Simulation summary

formula; symmetry; case; method; remark; result; measured
Si₃₀BC₂₈N; P3, trigonal; temperature: 300, carriers: electrons, doping: 19; AMSET in r2SCAN; -; "mobility of electrons at 300 K by AMSET 1300 cm²/(V s); Seebeck coefficient with 10¹⁹ electrons per cm³ at 300 K by AMSET -314 μV/K; peak power factor with electrons at 300 K by AMSET 26.7 μW/(cm K²)"; -
CaAu3Ta6Nb5O30; R3; -; HSE06; -; "calculated least direct gap 2.37 eV; calculated band gap with spin-orbit coupling 1.81 eV"; -
Ti₃WN₅; P3m1, trigonal; -; r²SCAN; -; volume 9.6 Å³/atom; -
YAlO₃; R3̄c, rhombohedral; (112̄0) slab, against: GaAs; band alignment (HSE06, as a correction to r2SCAN); about 0.8 eV less on a face of like energy; "barrier for holes from GaAs by HSE06 2.40 eV; limiting barrier from GaAs by HSE06 at the most stable face 2.40 eV"; -
K₃SrCaY₃Mn₄O₁₆; Pm, monoclinic; -; HSE06; -; calculated band gap 1.61 eV; -
Mg3Ni5Pt; P6322; -; r²SCAN; -; volume 13.4 Å³/atom; -
Zn₂TiO₄; Pnma, orthorhombic; -; HSE06; -; "calculated least direct gap 4.80 eV; density 4.16 g/cm³; energy above competing phases 58 meV/atom"; "Zn2TiO4 (cubic inverse spinel, Fd-3m): optical gap 3.44 eV (direct Tauc plot, phase assigned within multiphase powder, diffuse reflectance Tauc plot); Zn2TiO4 (spinel, Fd-3m): density 5.12 g/cm³"
AgAu₂TaSe₄; P4̄2m, tetragonal; -; HSE06; -; "calculated least direct gap 2.16 eV; calculated band gap with spin-orbit coupling 1.51 eV"; -
GdBiZr6O16; I-4m2; -; r²SCAN; -; "density 6.90 g/cm³; energy above competing phases 47 meV/atom; cohesive energy 6.86 eV/atom"; -
alpha-MnBi; -; -; r²SCAN; -; volume 24.3 Å³/atom; volume 24.50 Å³/atom (diffraction)
Ga6SnO10F2; C2/m; (001) surface; HSE06, as a correction to r2SCAN+rVV10; -; "ionisation energy by HSE06 11.23 eV; electron affinity by HSE06 7.29 eV"; -
Hf₃TaWSi₃N; P6̄c2, hexagonal; -; r²SCAN; -; "density 12.28 g/cm³; energy above competing phases 13 meV/atom; cohesive energy 6.97 eV/atom; states at Fermi level 0.59 per eV per atom"; -
NiSeO₄; Cmcm, orthorhombic; -; r2SCAN+U; -; calculated band gap 3.24 eV; -
KAu3Ga4; P4/mmm; -; r²SCAN; -; "density 8.89 g/cm³; energy above competing phases 32 meV/atom; cohesive energy 3.08 eV/atom; states at Fermi level 0.34 per eV per atom"; -
NiCu₁₁Ge₄; P2₁/m, monoclinic; (0 0 1) slab; the study of adsorption in HSE06 (starting from r2SCAN's structures); on one of two sides that nearly tie; adsorption energy of H by HSE06 -0.32 eV; -
Y2BiGaO7; P-1; element: O; r²SCAN; -; energy of a vacancy of O in a face -0.06 eV; -
Ba3TiSnS7; P63; (21-31) surface; r2SCAN+rVV10; perhaps lowered by a distortion; surface energy 0.65 J/m2; -
Cu6PtO8; Immm; (010) surface, slab: large; r²SCAN; -; "adsorption energy of H2O by r2SCAN -0.75 eV; adsorption energy of NH3 by r2SCAN -1.12 eV; adsorption energy of H2O less that of NH3 by r2SCAN 0.37 eV"; -
Pd₂IrSiTe₂; Pnma, orthorhombic; -; r²SCAN; -; formation energy -0.40 eV/atom; -
Ba4Nb6O19; I23; -; HSE06; -; volume 15.3 Å³/atom; -
beta-W; -; (1 0 0) slab; the study of adsorption in HSE06+D4 (starting from r2SCAN's structures); -; "adsorption energy of H by HSE06+D4 -1.07 eV; adsorption energy of Cl by HSE06+D4 -2.52 eV; adsorption energy of H less that of Cl by HSE06+D4 1.45 eV"; -
Ni₂Ir₃Ga₃; R3̄m, rhombohedral; -; r²SCAN; -; volume 13.1 Å³/atom; -
Mg₅RhPd₅Bi; Pmmm, orthorhombic; -; r²SCAN; with spin-orbit coupling; energy above competing phases 57 meV/atom; -
Hf₂RuPdAs₂; I4̄2d, tetragonal; (1 1 0) slab; r²SCAN; -; surface energy 1.75 J/m2; -
La₃Ni; Cmcm, orthorhombic; -; r²SCAN; -; "density 6.50 g/cm³; cohesive energy 4.25 eV/atom"; -
Sn₅Se₉; R3̄m, rhombohedral; -; r2SCAN+rVV10; -; "shear modulus 19 GPa; Young's modulus 48 GPa"; -
Mg₃Zn₅Hf₄O₁₆; P2, monoclinic; -; revTPSS; -; formation energy -2.54 eV/atom; -
OsPt2; Immm; -; r²SCAN; -; net magnetic moment 0.00 μB/atom; -
LaOs₄B₄; P4₂/n, tetragonal; -; r²SCAN; -; "density 13.46 g/cm³; energy above competing phases -32 meV/atom; cohesive energy 7.19 eV/atom; states at Fermi level 0.69 per eV per atom"; -
PdCuAu₃; C2/m, monoclinic; (0 0 1) slab, slab: large; RPBE; -; "adsorption energy of H by RPBE 0.15 eV; adsorption energy of O by RPBE 2.06 eV; adsorption energy of H less that of O by RPBE -1.91 eV"; -
MgAl₄As₄Te; Pca2₁, orthorhombic; (0 1 0) slab; r2SCAN+rVV10; -; ionization energy 4.98 eV; -
2H-CuFeO2; P63/mmc; -; r²SCAN; -; "density 5.55 g/cm³; cohesive energy 4.78 eV/atom"; CuFeO2 (delafossite, R-3m): density 5.41 g/cm³ (natural mineral)